In the lab, HfO2 (P21/c) shows a volume of 11.53 Å³/atom (diffraction). When HfO2 [Pbcn] is calculated with SCAN, the atomic volume is 11.9 Å³ per atom.